{"formula": "Hf3PtS8", "sg": "P-3m1, No. 164", "xc": "vdW-DF2", "V/N [Å³/atom]": 23.6}
{"formula": "LaCo", "sg": "P63/mmc, No. 194", "xc": "DFT-LDA", "remark": "doubtful: the run may have ended in a false, metastable or unconverged electronic or spin state", "V/N [Å³/atom]": 20.7}
{"formula": "Sc6CrIr5", "sg": "Immm, No. 71", "xc": "GGA-PBEsol", "V/N [Å³/atom]": 16.4}
{"formula": "Sc3VRu4", "sg": "R-3m, No. 166", "case": "-1.5% biaxial strain parallel to (0001)", "xc": "GGA-PBEsol", "V/N [Å³/atom]": 14.9}
{"formula": "AgSbSeS", "sg": "R3m", "xc": "PET-OMAD-S (machine-learned potential)", "V/N [Å³/atom]": 21.5}
{"formula": "Zr3VC2P2", "sg": "P-3m1, No. 164", "xc": "PET-MAD-S 1.6 (machine-learned potential)", "V/N [Å³/atom]": 14.5}
{"formula": "CuBiTe3", "sg": "Cmc21, No. 36", "xc": "HSE", "V/N [Å³/atom]": 32.4}
{"formula": "VRu3O8", "sg": "C2/m, No. 12", "case": "at p = 5 GPa", "xc": "MACE-MPA-0 (machine-learned potential)", "remark": "doubtful: it relaxed to a cell whose proportions differ from the given one's by over 8%", "V/N [Å³/atom]": 10.6}
{"formula": "Ti4CoCu8Al3", "sg": "P4/mmm, No. 123", "case": "at p = 12 GPa", "xc": "SevenNet-l3i5 (machine-learned potential)", "V/N [Å³/atom]": 12.7}
{"formula": "HfSc3Ru6Ni2", "sg": "R3m, No. 160", "xc": "GGA-PBEsol", "V/N [Å³/atom]": 15.2}
{"formula": "RbAgF3", "sg": "I4/mcm, No. 140", "xc": "SevenNet-0 (machine-learned potential)", "V/N [Å³/atom]": 17.4, "experiment": "volume = 16.94 Å³/atom (diffraction)"}
{"formula": "Hf3SSe3Te2", "sg": "Cm", "xc": "r²SCAN+rVV10", "V/N [Å³/atom]": 26.9}